First-principles data

Task: estimate the SevenNet-0 (machine-learned potential) result for trigonal TaWMo2N4 (space group P-3m1) (at a pressure of 12 GPa).
Answer: average volume per atom 10 Å^3/atom

Q: What does DFT-LDA give for RbK3Na2P2 (space group P3m1)?
A: The average volume per atom is 29 Å^3/atom.

Q: What does r2SCAN meta-GGA give for monoclinic Cs3RbCu2P2 (space group Pm)?
A: The average volume per atom is 32 Å^3/atom.

Q: What does CHGNet 0.3.0 (machine-learned potential) give for orthorhombic aluminium tetraoxycarbide (space group Cmc21)?
A: The average volume per atom is 13 Å^3/atom.
Experimentally, it has a volume of 12.46 Å³/atom (diffraction).

Task: estimate the r2SCAN meta-GGA result for trigonal NiCu2 (space group P-3m1).
Answer: average volume per atom 11 Å^3/atom

Task: estimate the r2SCAN meta-GGA result for orthorhombic Be4ZrTi (space group Immm) (biaxially strained by +0.5% in the (001) plane).
Answer: average volume per atom 13 Å^3/atom

Q: What does BLYP give for V (space group Im-3m)?
A: The average volume per atom is 14 Å^3/atom.
Experiment gives V (Im-3m) a volume of 13.85 Å³/atom (300 K, diffraction).

Task: estimate the HSE06 hybrid DFT result for rhombohedral GdGa3O6 (space group R3) (uniaxially strained by +1.2% along [0001]).
Answer: average volume per atom 11 Å^3/atom